Ba$_2$YFe$_3$O$_8$ (P4/mmm), -2.25% (100) biaxial strain, out-of-plane dimension fixed / HSE06 hybrid DFT / largest local magnetic moment (spin contribution) 4.178 μ_B; vs lab value: unstrained Ba2YFe3O8 (P4/mmm): ordered moment 3.8 μB (for Fe, 10 K, neutron diffraction)
Cu2CrGaO4 (P-3m1), spins up-up-down / PBEsol+SOC / largest local magnetic moment (spin contribution) 2.747 μ_B / largest orbital moment magnitude on any atom 0.030 μ_B / ΔE relative to the FM-initialised state -29.17 meV per Cr atom
CuFe$_2$IO$_6$ (R3), constrained to the CuNi$_2$IO$_6$ lattice / r2SCAN meta-GGA / largest local magnetic moment (spin contribution) 3.909 μ_B
ilmenite NiTiO$_3$, uniaxial strain ∥ [0001]: +2% / PBEsol+U / largest local magnetic moment (spin contribution) 1.755 μ_B; vs lab value: unstrained NiTiO3 (trigonal, R-3): ordered moment 2.2 μB (for Ni, 4.2 K)
ScAgCu$_2$F$_8$ (I$\bar{4}$), biaxially strained by +3.6% in the (001) plane / r2SCAN+D3(BJ)-ATM / largest local magnetic moment (spin contribution) 0.769 μ_B / strain energy 15.34 meV atom⁻¹ / half-trace of the in-plane stress tensor (compression negative) 5.557 GPa
beta-MnO2 (P42/mnm), +1.5% biaxial strain in the (001) plane, other dimensions held / TASK / largest local magnetic moment (spin contribution) 2.985 μ_B; vs lab value: unstrained MnO2 (rutile, P42/mnm): ordered moment 2.34 μB (for Mn, neutron scattering)
WCo5 (Cmmm) / DFT (PBEsol) (remark: doubtful) / largest local magnetic moment (spin contribution) 0.982 μ_B
MnI$_3$ (P6$_3$/mcm) / r2SCAN+rVV10 / largest local magnetic moment (spin contribution) 4.051 μ_B